CoPd₅ [P6̄2m, No. 189]
functional: SCAN+rVV10
net magnetic moment: 0.66 μB/atom

NbCoGa₂ [P4/mmm, No. 123], -3% [100] uniaxial strain, lateral dimensions fixed
functional: r²SCAN
net magnetic moment: 0.14 μB/atom

FeIr2Cd3 [P4/mmm]
functional: BLYP
remark: not the ground state
net magnetic moment: 0.51 μB/atom

Sc2CoRu2Ir [C2/m]
functional: revTPSS
net magnetic moment: 0.17 μB/atom

HfCrPt4 [Pmmm], on the lattice of HfMoPt4
functional: r²SCAN
net magnetic moment: 0.49 μB/atom

GdPd₂In [Fm3̄m, No. 225], +2% (001) biaxial strain, out-of-plane dimension fixed
functional: WC
net magnetic moment: 1.79 μB/atom

Fe₂CrCSn [P4/mmm, No. 123], +3% [001] uniaxial strain, lateral dimensions fixed
functional: LDA
net magnetic moment: 0.83 μB/atom

Ni₃Co₂Cu [P3̄m1, No. 164]
functional: PBEsol+SOC
net magnetic moment: 0.85 μB/atom

MnCo₃Ga₄ [P4/mmm, No. 123]
functional: LDA (VWN)
net magnetic moment: 0.29 μB/atom

KRhF₆ [R3̄, No. 148], P = 10 GPa
functional: HSE
net magnetic moment: 0.25 μB/atom

ScCo2Hf [Fm-3m]
functional: HSE
net magnetic moment: 0.28 μB/atom

TbRu₂B₂ [I4/mmm, No. 139], under uniaxial strain of -0.5% in the [110] direction
functional: r²SCAN
net magnetic moment: 1.23 μB/atom

MnSnS₄ [P2/m, No. 10], sheared by +4.5% between the [010] and [001] axes
functional: rVV10
net magnetic moment: 0.47 μB/atom

ZrNb₂MoS₈ [P3m1, No. 156]
functional: PBEsol+SOC
net magnetic moment: 0.00 μB/atom

CoMoN₂ [P6₃/mmc, No. 194], lattice parameters set to CdMoN₂ values
functional: HSE
net magnetic moment: 0.75 μB/atom

TiRh₂NiB [P4/mmm, No. 123]
functional: r²SCAN
net magnetic moment: 0.18 μB/atom

LaCoZnGa₂ [I4̄m2, No. 119]
functional: GGA-PBEsol
net magnetic moment: 0.22 μB/atom

CrGa₂S₄ [P3̄m1, No. 164]
functional: GGA-PBEsol
net magnetic moment: 0.53 μB/atom

LaMn₂Si₂ [I4/mmm, No. 139]
functional: AM05+SOC
net magnetic moment: 0.74 μB/atom
experimental value: saturation moment per atom = 0.616 μB (ThCr2Si2 type, powder, 4.2 K, at 20 kOe, Faraday method)

NbCo₅ [Cmmm, No. 65]
functional: SOGGA11
net magnetic moment: 0.77 μB/atom

MgZrFe₄ [F4̄3m, No. 216]
functional: r²SCAN
net magnetic moment: 1.31 μB/atom

Ca₄Fe [Pm3̄m, No. 221]
functional: r²SCAN
net magnetic moment: 0.49 μB/atom

inverse Heusler Mn2FeAl [F-43m], on the lattice of Mn2FeGa
functional: HSE
net magnetic moment: 2.82 μB/atom

La₂Co₂PbSi [P4mm, No. 99], lattice parameters set to La₂Co₂GeSi values
functional: GGA-PBEsol
net magnetic moment: 0.09 μB/atom

VF₂Cl₂ [P2/c, No. 13]
functional: optB88-vdW+SOC
net magnetic moment: 0.20 μB/atom

Fe₃Co₄Ge [P4/mmm, No. 123]
functional: rev-vdW-DF2
net magnetic moment: 1.79 μB/atom

CuZnSn₂O₆ [R3, No. 146]
functional: AM05
net magnetic moment: 0.10 μB/atom

MgNiO2 [Pmmm], -1.5% uniaxial strain along [001]
functional: AM05
net magnetic moment: 0.00 μB/atom

PdNi₂Ga [P4/mmm, No. 123], (110) plane strained biaxially by -1.6%
functional: r²SCAN
net magnetic moment: 0.23 μB/atom

fct CoPt, under uniaxial strain of +2.4% in the [110] direction
functional: r2SCAN+SOC
net magnetic moment: 1.21 μB/atom
experimental value: unstrained CoPt (P4/mmm): net moment = 1.2 μB/atom

LaTi2Mn3 [P4/mmm]
functional: GGA-PBEsol
net magnetic moment: 0.80 μB/atom

YMn₂Sn₂ [I4/mmm, No. 139]
functional: GGA-PBEsol
remark: not the ground state
net magnetic moment: 0.92 μB/atom